Calculated properties

Task: estimate the r2SCAN result for A-type Sc2O3.
Answer: theoretical bandgap 3.93 eV
In experiments on Sc2O3 (Ia-3), the band gap is 6.3 eV.

Q: What does HSE06 give for the (11-20) surface of Ge3SSeTe in P3m1 (4.0 Å thick film) (remark: doubtful: the cells may differ in a second way, such as a distortion that only some of them made, so their differences needn't come from the stated change)?
A: The theoretical bandgap is 1.58 eV.

Q: What does r2SCAN give for ordered HfSn0.5Si0.25Ge0.25O4 in Pmmm?
A: The theoretical bandgap is 2.45 eV.

Q: What does optB86b-vdW give for the (11-20) surface of InGaNAs in P3m1 (5.6 Å thick film)?
A: The theoretical bandgap is 0.43 eV.

Task: estimate the r2SCAN result for the (100) surface of ordered Sn0.2Ge0.8 in C2/m (H-terminated 6.1 Å slab).
Answer: theoretical bandgap 1.34 eV

Q: What does PBEsol give for the (010) surface of NbVO5 in Cm (5.6 Å thick film)?
A: The theoretical bandgap is 1.77 eV.

Q: What does HSEsol give for NaBeAs in P63/mmc?
A: The theoretical bandgap is 1.99 eV.

Q: What does HSE06 give for ordered AlGaP0.5Sb0.5Bi in C2?
A: The theoretical bandgap is 0.70 eV.

Q: What does WC give for the (0001) surface of hcp Pb in P63/mmc (14.6 Å film)?
A: The theoretical bandgap is 0.00 eV.
Experiment gives bulk Pb (Fm-3m) a band gap of 0 eV (a metal, no gap).

Task: estimate the r2SCAN result for the (001) surface of Ti2VC3 in Immm (18.0 Å thick film).
Answer: theoretical bandgap 0.00 eV

Task: estimate the PBEsol result for the (001) surface of CuTaS3 in Pnma (5.8 Å film).
Answer: theoretical bandgap 0.35 eV
Experimentally, bulk CuTaS3 (Pnma) has a band gap of 1.24 eV (photoluminescence).

Task: estimate the PBE result for Ga2Al2Sb3As in R3m.
Answer: theoretical bandgap 0.00 eV

Q: What does HSE06@PBE give for a 2D form of YBiO2Cl2?
A: The theoretical bandgap is 4.97 eV.

Q: What does LDA give for a (100) surface slab of Mg2Ge3O8 (thickness ≈ 10 Å, indices referred to the ordered cell)?
A: The theoretical bandgap is 3.14 eV.

Task: estimate the PBEsol result for BaCd2P2 in C2/m.
Answer: theoretical bandgap 0.77 eV
Measurements on BaCd2P2 (P-3m1) find a band gap of 1.46 eV (powder, photoluminescence).

Q: What does PW91 give for a 2D form of NbWS2Se2 in Cm (thickness of 2 layers)?
A: The theoretical bandgap is 0.00 eV.

Task: estimate the rev-vdW-DF2 result for the (010) surface of Y3Ru in Pnma (4.5 Å thick film).
Answer: theoretical bandgap 0.00 eV

Task: estimate the HSE06 result for a 2D form of SnSSe in Cm (thickness of 2 layers).
Answer: theoretical bandgap 1.52 eV
In experiments on SnSSe (alloy, P-3m1), the band gap is 1.59 eV (nanostructure, diffuse reflectance).

Q: What does HSE06 give for the (110) surface of ZrNiSn half-Heusler (6.4 Å thick film) (remark: doubtful: the run may have ended in a false, metastable or unconverged electronic or spin state)?
A: The theoretical bandgap is 0.00 eV.
Experimentally, bulk ZrNiSn (F-43m) has a band gap of 0.46 eV (activation of high-temperature resistivity).

Q: What does r2SCAN give for the (10-10) surface of wurtzite AlN (13.6 Å thick film)?
A: The theoretical bandgap is 3.23 eV.
In experiments on bulk AlN (2H, P63mc), the band gap is 6.2 eV (direct).

Q: What does r²SCAN+D4 give for rhombohedral perovskite LaAlO3?
A: The theoretical bandgap is 4.40 eV.
In experiments on it, the band gap is 5.6 eV (single crystal, optical measurement).

Task: estimate the PBE+D3(BJ) result for a 2D form of Sn3S2Se4 in R3 (number of layers: 1).
Answer: theoretical bandgap 0.93 eV

Task: estimate the HSE06 result for the (001) surface of Ge-III (H-terminated 3.6 Å slab) (remark: doubtful: the cells may differ in a second way, such as a distortion that only some of them made, so their differences needn't come from the stated change).
Answer: theoretical bandgap 3.60 eV

Task: estimate the PW91 result for Mg7CdS4Te2Se2 in Pm.
Answer: theoretical bandgap 1.56 eV